r2SCANh predicts that vacancy-ordered double perovskite Cl6Cs2Ti (+2.25% [110]/[001] shear strain) has a computed smallest direct gap of 3.433 eV.

r2SCAN predicts that In2S4Zn in Ama2, No. 40 has a hole mass (harmonic mean over directions) of 0.635 m_e and an energy relative to the I-4 order of 14.56 meV/atom.

PBE+SOC predicts that In3Mg in Pm-3m, No. 221 (remark: doubtful: it includes the strain energy of another functional's geometry) has an energy of formation of -0.04 eV per atom.

r2SCAN predicts that C2Ge3Si5 in I-4m2, No. 119 has a density of states within about 0.2 eV of the Fermi level of 0.098 states/eV per atom.

PBE gives HgNb2 in P63/mmc, No. 194 a density of states within about 0.2 eV of the Fermi level of 0.597 states/eV per atom.

PBEsol gives AlGaPSb in R3m, No. 160 a volume of 24.6 Å³ per atom.

PBE predicts that Hg4SeTe3 in P3m1, No. 156 has an energy of formation of -0.16 eV per atom.

PET-OMat-S (machine-learned potential) predicts that Ga2Li2Sr in I4/mmm, No. 139 (+3% (001) biaxial strain) has a volume of 23.4 Å³ per atom.

PBE gives rutile-type F2Ni a mean electron mass of 2.14 electron masses.

LDA predicts that Cr2SeTe in Pmn21 (remark: doubtful: it includes the strain energy of another functional's geometry) has an energy of formation of -0.05 eV per atom.

PET-OMAD-S (machine-learned potential) gives GeMo2Si3Ti2 in Pm, No. 6 (+1% (001) biaxial strain) a volume of 15.0 Å³ per atom.

r2SCAN gives Hf2Ta3NbN6 in P-6m2 a density of states within about 0.4 eV of the Fermi level of 0.262 states/eV per atom.

PBE predicts that Cu3Ni in R-3m, No. 166 (+1% (0001) biaxial strain) (remark: doubtful) has a mean in-plane stress, positive in tension of 2.971 GPa.

SevenNet-0 (machine-learned potential) gives NbOTe in Cmmm a volume of 18.8 Å³ per atom.

PBE+U predicts that GdMn4P12 in Im-3 has a largest spin moment on one atom of 6.950 μB.

MACE-MPA-0 (machine-learned potential) predicts that Fe4MnV in P-6m2, No. 187 (+1.5% (0001) biaxial strain) has a volume of 12.2 Å³ per atom.

r2SCAN predicts that rutile O2Sn (-0.75% (110) biaxial strain) has a computed smallest direct gap of 1.887 eV. In the lab, unstrained O2Sn (rutile, P42/mnm) shows a band gap of 3.5 eV.

PBEsol predicts that HfZr2O6 in P-3m1 has a volume of 10.7 Å³ per atom.

PBE gives zinc-blende GaAs in F-43m a bulk modulus of 61 GPa. As measured, it has a bulk modulus of 75.5 GPa.

SevenNet-0 (machine-learned potential) predicts that Bi2Na in Fd-3m, No. 227 has a longitudinal speed of sound in a polycrystal of 2.137 km/s, a transverse speed of sound in a polycrystal of 0.797 km/s and an elastic Debye temperature of 82.63 K.

r2SCAN predicts that LaPb2TaO6 in Pmm2 (remark: doubtful) has a hole mass (harmonic mean over directions) of 0.987 m_e.

GFN1-xTB (tight binding) gives Si5Ge3 in P-43m a volume of 22.8 Å³ per atom.

PBE+D3(BJ) predicts that 2H-Se2W in P63/mmc, No. 194 has a lattice constant a of 3.279 Å, a lattice constant c of 12.79 Å, a density of 9.532 g/cm³, a mean distance to the nearest neighbour of 2.534 Å, a shortest distance from Se to its first shell of neighbours of 2.534 Å and a longest distance from Se to its first shell of neighbours of 2.534 Å. In the lab, it shows a = 3.286 Å (2H) and a density of 9.2 g/cm³ (hexagonal, 298 K).

HSEsol predicts that CaF2 in Fm-3m (+2.25% shear strain between [001] and [110]) has a computed band gap of 9.38 eV. In experiments on unstrained CaF2 (fluorite, Fm-3m), the band gap is 12.2 eV (low temperature).

MACE-MPA-0 (machine-learned potential) gives MgS2Sr in P4/mmm, No. 123 (remark: without LO-TO splitting) a top optical phonon of 278 cm⁻¹.

PBEsol predicts that LiGaS2 in Cm has a density of 2.921 g/cm³ and a mean distance to the nearest neighbour of 2.262 Å. Experiment gives LiGaS2 (Pna21) a density of 2.94 g/cm³ (calculated X-ray density).

PBE predicts that SiGe in Pmm2 has a lowest optical phonon at the zone centre (negative if imaginary) of 93.84 cm⁻¹.

HSE06@PBE predicts that Cs3Nb2O9Ta in Cm, No. 8 (cell parameters taken from Rb3TaNb2O9) has a computed smallest direct gap of 3.989 eV.

PBEsol predicts that YBCO (YBa2Cu3O7) has an energy of formation of -1.90 eV per atom. In experiments on it, the formation enthalpy is -2660 kJ/mol (solution calorimetry).

LDA gives BiScSe2Te in R3m, No. 160 a hole mass (harmonic mean over directions) of 0.350 m_e, a shear modulus (Hill average) of 26.56 GPa, a Young's modulus (Hill average) of 66.64 GPa, an elastic constant C11 of 90.71 GPa and an elastic constant C12 of 27.15 GPa.

r2SCAN predicts that SnSi11 in P3m1 (-2.25% biaxial strain in the (0001) plane) has a density of states within about 0.4 eV of the Fermi level of 0.071 states/eV per atom, an energy relative to the unstrained cell of 15.30 meV/atom and a mean in-plane stress, positive in tension of -5.310 GPa.

PBEsol predicts that GeO4Sn in Cmmm, No. 65 (+0.75% (001) biaxial strain) has a computed smallest direct gap of 0.856 eV.